Computed values

When zinc-blende BP (F-43m) is calculated with HSE06@PBE, the theoretical band gap is 1.96 eV. Measurements on it find a band gap of 2.0 eV (adamantine, 300 K).
When orthorhombic Ag2Sc2TeSe3 (Fmm2, No. 42) (same cell size and shape as Ag2In2TeSe3) is calculated with HSE06 hybrid DFT, the theoretical band gap is 2.08 eV.
We ran AM05 on cubic Sr2ZrTiO6 (Fm-3m, No. 225) and found that its theoretical band gap is 2.38 eV.
When cubic TiLi2Al (Fm-3m, No. 225) is calculated with WC, the theoretical band gap is 0.00 eV.
When orthorhombic NaLiAl2S4 (C222_1, No. 20) is calculated with HSE06@PBE, the theoretical band gap is 4.60 eV.
We ran HSE06 hybrid DFT on trigonal Rb4TiPtH12 (P-3m1, No. 164) and found that its theoretical band gap is 2.65 eV.
When rhombohedral TiCoRu3Si10 (R3m, No. 160) (same cell size and shape as TiCoNi3Si10) is calculated with AM05, the theoretical band gap is 0.00 eV.
When tetragonal Pb3SnHf2O9 (P4/mmm, No. 123) (same cell size and shape as Pb3SnTi2O9) is calculated with DFT (PBEsol), the theoretical band gap is 2.45 eV.
We ran r2SCAN meta-GGA on orthorhombic magnesium silicon nitride (uniaxial strain ε = +2.4% along [010]) and found that its theoretical band gap is 4.67 eV. In the lab, unstrained MgSiN2 (wurtzite-type superstructure, orthorhombic, Pna21) shows a band gap of 5.6 eV (powder, X-ray absorption and emission spectroscopy).
We ran rev-vdW-DF2 on rhombohedral SnGe (R-3m, No. 166) and found that its theoretical band gap is 0.00 eV.
When Al7N4P3 (R3m) is calculated with DFT (PBEsol), the theoretical band gap is 0.00 eV.
When hexagonal SnGe3Br8 (P-6m2, No. 187) (-4.5% equibiaxial strain in (0001), other strain components zero) is calculated with HSE06@PBE, the theoretical band gap is 1.61 eV.
When cubic indium germanate is calculated with HSE06@PBE, the theoretical band gap is 3.08 eV. In the lab, In2Ge2O7 (C2/m) shows a band gap of 4.43 eV.
We ran vdW-DF-C09 on orthorhombic Ti2TaMo3 (Cmmm, No. 65) (+2% equibiaxial strain in (001), other strain components zero) and found that its theoretical band gap is 0.00 eV.
When Cs2S3 (Cmc21) is calculated with rSCAN, the theoretical band gap is 1.57 eV.
We ran PBEsol+D3(BJ) on orthorhombic Ga3Al3P4As2 (Pmm2, No. 25) (uniaxial strain ε = -1% along [010]) and found that its theoretical band gap is 1.20 eV.
We ran r2SCAN meta-GGA on rhombohedral Mg2ZrSnS6 (R3, No. 146) and found that its theoretical band gap is 1.24 eV.
We ran HSE06@PBE on trigonal B3As2Sb (P3m1, No. 156) (uniaxial ε_[0001] = -2.4%, ε⊥ = 0) and found that its theoretical band gap is 1.34 eV.
We ran r2SCAN meta-GGA on trigonal SiSn (P3m1, No. 156) (+3% equibiaxial strain in (0001), other strain components zero) and found that its theoretical band gap is 0.00 eV.
When Ga2SeS (P-6m2) (-3.6% biaxial strain in the (0001) plane, other dimensions held) is calculated with DFT-LDA, the theoretical band gap is 1.19 eV.
When Re3MoO12 (P4/mmm) is calculated with TPSS, the theoretical band gap is 0.00 eV.
When trigonal W2S3Se (P-3m1, No. 164) is calculated with GFN1-xTB (tight binding) (remark: doubtful: it relaxed to a cell whose proportions differ from the given one's by over 8%), the theoretical band gap is 1.22 eV.
We ran DFT (PBEsol) on monoclinic Pt2NiCu3 (Cm, No. 8) (ε_biax = -2% in the (001) plane) and found that its theoretical band gap is 0.00 eV.
We ran r2SCAN meta-GGA on face-centered cubic titanium (uniaxial strain ε = +1.6% along [110]) and found that its theoretical band gap is 0.00 eV. Measurements on unstrained Ti (P63/mmc) find a band gap of 0 eV (a metal, no gap).